When CdPoO₃ (R3c, No. 161) is calculated with r2SCAN+rVV10, the atomic volume is 14.6 A^3/atom. When FeCo₃Cs₄O₈ (Cm, No. 8) is calculated with r2SCAN+U, the max. atomic moment is 3.63 Bohr magnetons, the saturation magnetization is 0.00 T and the energy advantage of parallel spin alignment over the best alternative arrangement is -198 meV per magnetic atom. We ran r2SCAN+rVV10 on LiF (Amm2, No. 38) and found that its atomic volume is 9.3 A^3/atom. In experiments on LiF (Fm-3m), the volume is 8.17 Å³/atom (diffraction). When NbCuLi₃O₅ (P1̄, No. 2) is calculated with r²SCAN, the calculated smallest valence-to-conduction band separation at the same k-point is 1.24 eV. We ran HSE on HfThSr₂O₆ (P2₁/c, No. 14) and found that its calculated smallest valence-to-conduction band separation at the same k-point is 6.14 eV. When Sr₂PI (R3̄m, No. 166) is calculated with DD-RSH-CAM with spin-orbit coupling, the calculated E_gap is 2.75 eV. When NbRbO₃ (P4mm, No. 99) is calculated with HSE, the calculated smallest valence-to-conduction band separation at the same k-point is 4.07 eV. We ran r²SCAN on Li2C2O4 (P1) and found that its E_form is -1.67 eV atom⁻¹. In experiments on Li2C2O4 (P21/c), the formation enthalpy is -1.782 eV/atom (powder, 298.15 K, solution calorimetry).